## monoclinic NiO5PV (C2/m, no. 12)
r²SCAN+U results
mean atomic volume: 10.9 Å3/atom

## K2MnTe2 (I-42d)
r²SCAN+rVV10 results
enthalpy of formation: -1.02 eV atom⁻¹

## rhombohedral IrO3Sr (R-3c, no. 167)
r2SCAN results
mean atomic volume: 12.3 Å3/atom

## monoclinic AsClFeLiO4 (P2_1/m, no. 11)
r²SCAN+U results
mean atomic volume: 13.5 Å3/atom

## orthorhombic CsHg2Li3S4 (Cmme, no. 67)
r²SCAN+rVV10 results
ρ_calc: 4.66 g/cm³
formation energy ΔE_cp relative to the most competing phases: 42 meV/atom
E_coh per atom: 2.94 eV atom⁻¹

## tetragonal BGa2Os2Sr (P4/mmm, no. 123)
r2SCAN results
ρ_calc: 10.22 g/cm³
formation energy ΔE_cp relative to the most competing phases: 4 meV/atom
E_coh per atom: 5.37 eV atom⁻¹
total DOS at the Fermi energy: 0.49 per eV per atom

## trigonal BiGdI6 (P-31c, no. 163)
r²SCAN+rVV10 results
mean atomic volume: 43.0 Å3/atom

## monoclinic LuO4Ru (C2/c, no. 15)
r2SCAN results
largest local moment: 1.39 μ_B
μ_0M_s: 0.00 T
E(lowest non-FM order) − E(FM): -50 meV per magnetic atom

## SrCaSi (Pnma)
r²SCAN+rVV10 results
calculated band gap: 0.66 eV

## α-AlLiO2
r2SCAN results
ρ_calc: 3.42 g/cm³
formation energy ΔE_cp relative to the most competing phases: -83 meV/atom
E_coh per atom: 5.68 eV atom⁻¹
expt.: density = 3.401 g/cm³ (α)

## tetragonal Fe2SnU2 (P4/mbm, no. 127)
r2SCAN results
magnetic moment per atom: 0.24 Bohr magnetons per atom

## trigonal Ba2CoSe6Ta (P-3m1, no. 164)
HSE06 results
calculated smallest direct band-gap energy E_g,dir: 0.79 eV

## orthorhombic O3PbSi (Pna2_1, no. 33)
PBE results
magnetic moment per atom: 0.00 Bohr magnetons per atom

## orthorhombic O5V2 (Cmcm, no. 63)
r²SCAN+rVV10 results
mean atomic volume: 14.0 Å3/atom
expt.: O5V2 (Pmmn): volume = 12.91 Å³/atom (diffraction)

## trigonal BiOSe2Y (P-3m1, no. 164)
a Pourbaix diagram (r²SCAN+rVV10, with tabulated energies of ions and oxides) results
highest atomic fraction in aqueous or gaseous species (excluding O and H atoms) at pH 7 over the potential range −0.7 to 0.7 V: 75 %
volume of O-bearing solid corrosion products normalised to the parent volume where the parent is least stable in the −0.7 to 0.7 V window at pH 7: 0.0
max. ΔG_pbx (pH 7, −0.7 to 0.7 V): 0.57 eV atom⁻¹

## Li2HgSn (P4/nmm)
r2SCAN results
enthalpy of formation: -0.32 eV atom⁻¹